Calculated properties

| Formula | Symmetry | System | measured | Theory | Remark | Result |
|---|---|---|---|---|---|---|
| CuNb | P4/nmm, no. 129 | - | - | PET-MAD-S 1.6 (machine-learned potential) | - | wavenumber of the lowest-lying optical phonon at the Brillouin zone centre (negative if imaginary) 128.8 1/cm |
| BaHg2Si2S7 | Pc | on the lattice of BaHg2Si2Se7 | - | HSE06@PBE | - | calculated min. direct gap 2.827 eV |
| GeZnO2 | P21/m | on the lattice of SnZnO2 | - | hybrid DFT (HSE06) | - | calculated energy gap 1.99 eV |
| antimony(III) telluride (Sb2Te3) | R-3m, no. 166 | biaxially strained by +3% in the (0001) plane, cell otherwise fixed | unstrained Sb2Te3 (rhombohedral, R-3m): highest zone-centre phonon 165 cm⁻¹ (Raman spectroscopy) | DFT (LDA) | without LO-TO splitting | highest phonon wavenumber at q = 0 (without LO–TO splitting) 156 1/cm |
| PtCo3Fe2 | Cmmm, no. 65 | uniaxial [001] strain of -3%, laterally clamped | - | DFT-PBEsol | - | nearest-neighbor distance averaged over all atoms 2.386 Å; shortest Pt–neighbor distance in the first coordination shell 2.462 Å; maximum distance from Pt to its first-shell neighbors 2.853 Å |
| PbGa2MnO6 | P-6m2, no. 187 | - | - | revTPSS | - | magnetic moment 0.40 μB/atom |
| RuPd2NiGe2 | P-4m2 | +1% biaxial strain in the (001) plane | - | AM05 | - | calculated energy gap 0.00 eV |
| Hf3SnPb2O9 | P-3m1, no. 164 | - | - | DFT-PBEsol | - | calculated energy gap 2.11 eV |